With r2SCAN+rVV10, we obtain for Ba2Ge (P-62m) a mass per unit volume of 5.09 g/cm³, a cohesive energy per atom of 3.46 eV/atom and a N(E_F) of 0.02 per eV per atom.

As measured, CaSO4 (Cmcm) has a volume of 12.72 Å³/atom (diffraction). Calculations on calcium sulfate (I-4) with DFT-HSE06 yield a volume of 24.5 Å3/atom.

In experiments on KMnF3 (Pm-3m), the volume is 14.70 Å³/atom (298 K, diffraction). With r2SCAN+U, we obtain for potassium manganese fluoride (Cmcm) a volume of 14.4 Å3/atom.

Calculations on FeW2O6 (P42/mnm) with DFT-r2SCAN yield a largest local moment of 3.29 μB, a magnetization of 0.00 T and an energy gain of the FM state over the most stable alternative spin configuration of -1 meV per magnetic atom.

With DFT-PBE, we obtain for BaSeO3 (P213) a theoretical smallest direct band-gap energy E_g,dir of 4.47 eV.

With PBE+D3, we obtain for Ag2CO3 (C2/c) a theoretical smallest direct band-gap energy E_g,dir of 1.37 eV.

Calculations on Cs2ZnMnO4 (Pc) with r2SCAN+U yield a largest local moment of 2.45 μB, a magnetization of 0.24 T and an energy gain of the FM state over the most stable alternative spin configuration of 9 meV per magnetic atom.

Calculations on LuY2O4I (C2/m) with DFT-HSE06 yield a magnetization M of 0.00 μB/atom.

With r2SCAN+D4, we obtain for NbTeI3 (P2/c) a volume of 36.6 Å3/atom.

With DFT-r2SCAN, we obtain for Lu2NbO5(OH) (P-1) (no spin) a volume of 11.8 Å3/atom.

With DFT-r2SCAN, we obtain for W2Ni2BeB (Pmn21) a B_0 of 294 GPa.

Calculations on Rb2SeBr6 (Fm-3m) with rev-vdW-DF2 yield a ΔH_f of -0.97 eV/atom.